DFT results

When Al₂MoNaF₆ (space group Fm3̄m, No. 225) is calculated with PBEsol (remark: without LO-TO splitting), the ω_max(Γ) is 542 cm⁻¹.
When Ca3MgCu2 (space group P4/mmm) (+1% biaxial strain in the (100) plane, other dimensions held) is calculated with PBEsol (remark: without LO-TO splitting), the ω_max(Γ) is 202 cm⁻¹.
When Cu₄PtTa (space group F4̄3m, No. 216) is calculated with SevenNet-l3i5 (machine-learned potential) (remark: without LO-TO splitting), the ω_max(Γ) is 350 cm⁻¹.
When ordered In₀.₅Ga₀.₅S₀.₅Se₀.₅ (space group P6₃mc, No. 186) ([11̄00]–[0001] shear strain: +2.25%) is calculated with r2SCAN+D3(BJ) (remark: without LO-TO splitting), the ω_max(Γ) is 312 cm⁻¹.
We ran PBEsol on In₂CaS₃O (space group Cm, No. 8) (remark: without LO-TO splitting) and found that its ω_max(Γ) is 457 cm⁻¹.
When K6OTe2 (space group Fm-3m) is calculated with N12 (remark: without LO-TO splitting), the ω_max(Γ) is 326 cm⁻¹.
When MgCN₂ (space group R3̄m, No. 166) (-1% isotropic strain within the (112̄0) plane) is calculated with PBEsol (remark: without LO-TO splitting), the ω_max(Γ) is 2166 cm⁻¹.
We ran GFN1-xTB (tight binding) on ordered Sn₀.₂₅Si₀.₇₅ (space group Cm, No. 8) (+1.5% isotropic strain within the (001) plane) (remark: without LO-TO splitting) and found that its ω_max(Γ) is 466 cm⁻¹.
When CsCl-type RuSi ([110]–[001] shear strain: +3.38%) is calculated with PBEsol (remark: without LO-TO splitting), the ω_max(Γ) is 281 cm⁻¹.
We ran PET-OMat-S (machine-learned potential) on PdCu₂Ir₂ (space group R3̄m, No. 166) (remark: without LO-TO splitting) and found that its ω_max(Γ) is 236 cm⁻¹.
When AuZr₄ (space group I4/mmm, No. 139) is calculated with EAM (force field) (remark: without LO-TO splitting), the ω_max(Γ) is 187 cm⁻¹.
When NaCl-type GaN (+4.5% (110) biaxial strain, out-of-plane dimension fixed) is calculated with PBEsol (remark: without LO-TO splitting), the ω_max(Γ) is 160 cm⁻¹. When unstrained GaN (F-43m) is measured, the highest zone-centre phonon is 552 cm⁻¹.
We ran PBEsol on epsilon-TiO (-0.8% isotropic strain within the (101̄0) plane) (remark: without LO-TO splitting) and found that its ω_max(Γ) is 597 cm⁻¹.
We ran r²SCAN on AlGa₄In₂P₇ (space group Imm2, No. 44) ([100] axis strained uniaxially by +1%) (remark: without LO-TO splitting) and found that its ω_max(Γ) is 448 cm⁻¹.
When Pd2InAl (space group P4/mmm) is calculated with PBEsol (remark: without LO-TO splitting), the ω_max(Γ) is 286 cm⁻¹.
We ran PBE0-1/3 on ordered Ga₀.₂₅Al₀.₇₅Sb₀.₇₅As₀.₂₅ (space group Pmm2, No. 25) (remark: without LO-TO splitting) and found that its ω_max(Γ) is 358 cm⁻¹.